DFT results

According to PBEsol, Mn3WO6 (#148) (remark: not the ground state) has a largest spin moment on one atom of 4.363 μB. As measured, Mn3WO6 (Ni3TeO6-type, R3) has an ordered moment of 4.4 μB (for Mn, 5 K, neutron powder diffraction). At the PBEsol level, a (100)-oriented surface of BaCu2Sb2 (#129) (d_slab = 4.6 Å) shows a computed band gap of 0.00 eV. At the PBEsol level, TiV4Mo (Cmmm) shows a longitudinal speed of sound in a polycrystal of 6.174 km/s, a transverse speed of sound in a polycrystal of 2.844 km/s and an elastic Debye temperature of 397.4 K. According to r2SCAN, a neutral In-on-As antisite defect (site 3 of 5) in ordered In0.8Ga0.2As (#8) (30-atom supercell) has a mean outward shift of the defect site's first shell of neighbours of 0.107 Å and a largest shift of a host atom of 0.150 Å. According to PBEsol, a neutral vacant Se site (site 2 of 3) in Zn7Se6Te (#44) (28-atom supercell) has a computed widest gap near the Fermi level of 0.811 eV and a computed gap between filled and empty levels of 0.811 eV. At the r2SCAN level, Hg3Mg6SeS5Te3 (#157) shows a mean electron effective mass of 0.14 electron masses. According to PET-MAD-S 1.6 (machine-learned potential), a (100)-oriented surface of Pd7SnGe2 (#139) (d_slab = 8.0 Å) has a surface energy of 1.38 J/m². According to r2SCAN, a substitutional In impurity at the Mg site in MgLa2Ir3Ge4 (#115) (1 of 4 replaced) has a density of states within about 0.4 eV of the Fermi level of 0.547 states/eV per atom. At the r2SCAN level, a (0001)-oriented surface of VAu3 (#194) (d_slab = 6.9 Å) (remark: not the ground state) shows a work function of 4.69 eV. At the r2SCAN level, a (001)-oriented surface of Sc2SbSe (#62) (d_slab = 6.7 Å) shows a computed band gap of 0.00 eV. At the HISS level, a (100)-cut slab of TaCo2Ni (thickness of about 9 Å, with substitution of the outermost Co by Ir) (remark: doubtful) shows a work function of 4.74 eV. According to r2SCAN, a neutral vacant Ga site (site 1 of 6) in InGa6P2As5 (#8) (28-atom supercell) has a mean outward shift of the defect site's first shell of neighbours of -0.161 Å and a largest shift of a host atom of 0.228 Å. At the HSE06 level, a substitutional Se impurity at the O site in α-PbO2-type germania (#60) (1 of 16 replaced) shows a computed widest gap near the Fermi level of 1.825 eV and a computed gap between filled and empty levels of 1.825 eV. Measurements on undoped GeO2 (rutile, P42/mnm) find a band gap of 4.68 eV. According to PBEsol, a neutral vacant H site in hydrogen hexacyanocobaltate(III) (#162) (32-atom supercell) has a net spin moment of the cell of 1 μB and a largest spin moment on one atom of 0.223 μB. At the r²SCAN+rVV10 level, SiBi4Te7 (P-3m1) shows a formation energy of -0.17 eV per atom. According to r2SCAN, a neutral vacant S site (site 5 of 6) in ordered Hg0.5Zn0.5S (#6) (24-atom supercell) has a mean outward shift of the defect site's first shell of neighbours of -0.329 Å and a largest shift of a host atom of 0.654 Å. According to r2SCAN, La3NPSb (P21/m) has a formation energy of -1.58 eV per atom. According to rev-vdW-DF2, a (10-10)-oriented surface of HfPdSi (#189) (d_slab = 18.9 Å) has a computed band gap of 0.00 eV. At the HSE06 level, a substitutional Pd impurity at the Au site in Be12Au (#139) (1 of 4 replaced) shows a density of states within about 0.4 eV of the Fermi level of 0.177 states/eV per atom. At the r2SCAN level, Hf8Ti4OsRu3 (#139) shows a density of states within about 0.4 eV of the Fermi level of 1.049 states/eV per atom. At the r2SCAN level, a substitutional In impurity at the Ru site (site 1 of 2) in Ru2IrCo3 (#38) (1 of 12 replaced) shows a density of states within about 0.4 eV of the Fermi level of 1.120 states/eV per atom, a spin polarisation near the Fermi level of 0.02 %, a net spin moment of the cell of 34.53 μB and a largest spin moment on one atom of 1.888 μB. At the r2SCAN level, a substitutional Na impurity at the Ta site in TaPd2 (#71) (1 of 9 replaced) shows a density of states within about 0.4 eV of the Fermi level of 0.548 states/eV per atom. According to SCAN+rVV10, Ta3Mo (#51) has a computed band gap of 0.00 eV. At the PBEsol level, NiAl7 (#225) shows a density of states within about 0.4 eV of the Fermi level of 0.433 states/eV per atom.